Computed values

Within r2SCAN+SOC, Nb3As2P (Imm2) is found to have a DOS near E_F (about ±0.4 eV) of 0.244 states/eV per atom. Within r²SCAN, a Pb-for-Si substitution (Pb_{Si}) in Mn5Si3-type Y5Si3 (sublattice concentration 1/12) is found to have a DOS near E_F (about ±0.4 eV) of 0.563 states/eV per atom. A Cd-for-Ag substitution (Cd_{Ag}) in In3Ag2Au3 (P63/mcm) (sublattice concentration 1/8) was studied in PBEsol, where its DOS near E_F (about ±0.4 eV) equals 0.286 states/eV per atom. A P-for-Cu substitution (P_{Cu}) in Cu3AsS4 (P-43m) (sublattice concentration 1/12) was studied in r²SCAN, where its DOS near E_F (about ±0.4 eV) equals 0.334 states/eV per atom. Pb substituting for V in V3Co (Pm-3n) (1 in 24) was studied in MS1, where its DOS near E_F (about ±0.4 eV) equals 0.920 states/eV per atom. Within r2SCAN+SOC, a Ga-for-Au substitution (Ga_{Au}) (12-fold site) in Au5SiSb (P4/mmm) (sublattice concentration 1/20) is found to have a DOS near E_F (about ±0.4 eV) of 0.303 states/eV per atom. Within r²SCAN, a Cd-for-Cu substitution (Cd_{Cu}) in TaCr3Cu2S8 (P2/m) (sublattice concentration 1/4) (remark: not the ground state) is found to have a DOS near E_F (about ±0.4 eV) of 0.100 states/eV per atom, a degree of spin polarisation around E_F of -78.09 %, a net μ_spin per cell of 17 μB and a largest atomic spin magnetic moment of 2.897 μB. Within r²SCAN, SrVO2H (P4/mmm) is found to have a DOS near E_F (about ±0.4 eV) of 0.259 states/eV per atom, a degree of spin polarisation around E_F of 99.39 % and a largest atomic spin magnetic moment of 1.477 μB. Experimentally, it has an ordered moment of 1.56 μB (for V). Within r²SCAN, SnInPt2Ba2Ge4 (P4mm) is found to have a DOS near E_F (about ±0.4 eV) of 0.344 states/eV per atom. ReHf2S3Se2Te (Cm) was studied in LDA, where its DOS near E_F (about ±0.4 eV) equals 0.264 states/eV per atom. A Li-for-Ag substitution (Li_{Ag}) in AgPt2Sc (I4/mmm) (sublattice concentration 1/8) was studied in SG4, where its DOS near E_F (about ±0.4 eV) equals 0.366 states/eV per atom. P substituting for Te (site 1 of 3) in La2SbTe3 (P4/nmm) (16.7% P) was studied in PBEsol, where its DOS near E_F (about ±0.4 eV) equals 0.229 states/eV per atom. Within r²SCAN, IrCuIn4 (P4/mmm) is found to have a DOS near E_F (about ±0.4 eV) of 0.415 states/eV per atom. Within HISS, As substituting for N (site 5 of 7) in Ti7VCN7 (R3m) (14.3% As) is found to have a DOS near E_F (about ±0.4 eV) of 0.366 states/eV per atom. Within PBEsol, Al3NiCo2 (P3m1) is found to have a DOS near E_F (about ±0.4 eV) of 0.699 states/eV per atom, a degree of spin polarisation around E_F of -35.15 % and a largest atomic spin magnetic moment of 1.296 μB. Within HSE06, ZnNiRhSc (F-43m) is found to have a DOS near E_F (about ±0.4 eV) of 0.376 states/eV per atom. Within HSE06, an Al-for-Co substitution (Al_{Co}) in L12 Co3Ta (Pm-3m) (sublattice concentration 1/24) is found to have a DOS near E_F (about ±0.4 eV) of 0.337 states/eV per atom. Within LDA, a Hf-for-Ta substitution (Hf_{Ta}) (site 1 of 2) in InTa4C2P (P-6m2) (sublattice concentration 1/16) is found to have a DOS near E_F (about ±0.4 eV) of 0.370 states/eV per atom. A Ga-for-Sn substitution (Ga_{Sn}) in SnPt2Sc (P63/mmc) (sublattice concentration 1/8) was studied in r²SCAN, where its DOS near E_F (about ±0.4 eV) equals 0.420 states/eV per atom. In substituting for Al in SrNi3Al2 (P6/mmm) (1 in 12) was studied in PBEsol, where its DOS near E_F (about ±0.4 eV) equals 0.454 states/eV per atom. Sc5GeSe5 (C2/m) was studied in HSE03, where its DOS near E_F (about ±0.4 eV) equals 0.209 states/eV per atom. A Sn-for-vanadium substitution (Sn_{V}) in W5V3 (Im-3m) (sublattice concentration 1/12) was studied in PBEsol, where its DOS near E_F (about ±0.4 eV) equals 0.689 states/eV per atom. Within r2SCAN+rVV10+SOC, a Hf-for-Nb substitution (Hf_{Nb}) (site 1 of 2) in niobium diselenide (P63/mmc) (sublattice concentration 1/12) is found to have a DOS near E_F (about ±0.4 eV) of 0.587 states/eV per atom. A Ga-for-Ni substitution (Ga_{Ni}) (next to 6 Cu and 6 Ni) in Cu3NiCo2 (P3m1) (Ga doping level: 16.7%) was studied in PBEsol, where its DOS near E_F (about ±0.4 eV) equals 0.838 states/eV per atom, its degree of spin polarisation around E_F equals -52.35 %, its net μ_spin per cell equals 20.79 μB and its largest atomic spin magnetic moment equals 1.656 μB. A neutral P monovacancy (V_{P}) (6-fold site) in Pd4La2P3 (C2) (supercell of 36 atoms) was studied in PBEsol, where its DOS near E_F (about ±0.4 eV) equals 0.346 states/eV per atom. ditungsten boride (I4/mcm) was studied in vdW-DF-cx, where its DOS near E_F (about ±0.4 eV) equals 0.546 states/eV per atom. Within MS-PBEl, GaPt5P (P4/mmm) is found to have a DOS near E_F (about ±0.4 eV) of 0.218 states/eV per atom. CuZrSi (Pnma) was studied in r2SCAN+SOC, where its DOS near E_F (about ±0.4 eV) equals 0.413 states/eV per atom. A Fe-for-Ni substitution (Fe_{Ni}) in AuNi4Ho (F-43m) (Fe doping level: 25%) was studied in HSE06 (remark: doubtful: the cells may be in different spin or electronic states, so their differences needn't come from the stated change), where its DOS near E_F (about ±0.4 eV) equals 0.391 states/eV per atom, its degree of spin polarisation around E_F equals -25.69 %, its net μ_spin per cell equals 8.279 μB and its largest atomic spin magnetic moment equals 3.840 μB. Al3N2As (P3m1) was studied in rev-vdW-DF2, where its DOS near E_F (about ±0.4 eV) equals 0.125 states/eV per atom. gold (Fm-3m) was studied in MN15-L, where its DOS near E_F (about ±0.4 eV) equals 0.269 states/eV per atom. Within LDA, Na on the Co site in PtCoO₂ (No. 166) (1 out of 7) (remark: doubtful) is found to have a DOS near E_F (about ±0.4 eV) of 0.547 states/eV per atom.